Calculated properties

rock-salt LiCl in Fm-3m by MACE-MPA-0 (machine-learned potential) -> formation energy -1.91 eV/atom [measured: formation enthalpy -408.8 kJ/mol, or -2.118 eV/atom (cubic, 298 K)]
Au2 Ge2 Te5 in P-3m1 by LDA (remark: doubtful: it includes the strain energy of another functional's geometry) -> formation energy -0.06 eV/atom
Ag1 Al1 Cd2 O4 in P2/m by PBE -> formation energy -1.33 eV/atom
Cr1 Te2 Ti1 in P-3m1 by PBE -> formation energy -0.35 eV/atom
CsCl-type TiRu by PET-MAD-S 1.6 (machine-learned potential) -> formation energy -0.85 eV/atom [measured: formation enthalpy -154 kJ/mol (by calorimetry)]
Zr2TiVSi4 in Pmmm by WC (remark: doubtful: it includes the strain energy of another functional's geometry) -> formation energy -0.49 eV/atom
Au5 H1 I4 in I4/mmm by PBE+D3(BJ) -> formation energy 0.02 eV/atom
Ti2WMoSi4 in Pm by LDA -> formation energy -0.53 eV/atom
WC-type MoN by PET-OMAD-S (machine-learned potential) (remark: doubtful: it includes the strain energy of another functional's geometry) -> formation energy -0.53 eV/atom [measured: MoN (phase not stated): formation enthalpy -17 kcal/mol]
Na2SnPbI6 in P4/mmm by PBEsol -> formation energy -0.82 eV/atom
MgLaScO4 in I4mm by PBE (remark: doubtful: it includes the strain energy of another functional's geometry) -> formation energy -2.85 eV/atom
Cu1 O3 Si1 in Ibam by PBE -> formation energy -1.80 eV/atom
Ge4 Ni1 Pt1 Ru2 in Pm by PBEsol -> formation energy -0.35 eV/atom
gamma-TiAl in P4/mmm by SCAN (remark: doubtful: it includes the strain energy of another functional's geometry) -> formation energy -0.45 eV/atom [measured: formation enthalpy -72.7 kJ/mol]
Al1 Co1 Rh1 Ti1 in Pmmm by LDA (remark: doubtful: it includes the strain energy of another functional's geometry) -> formation energy -0.75 eV/atom
Al1 As1 B1 Sb1 in R3m by PBEsol -> formation energy 0.06 eV/atom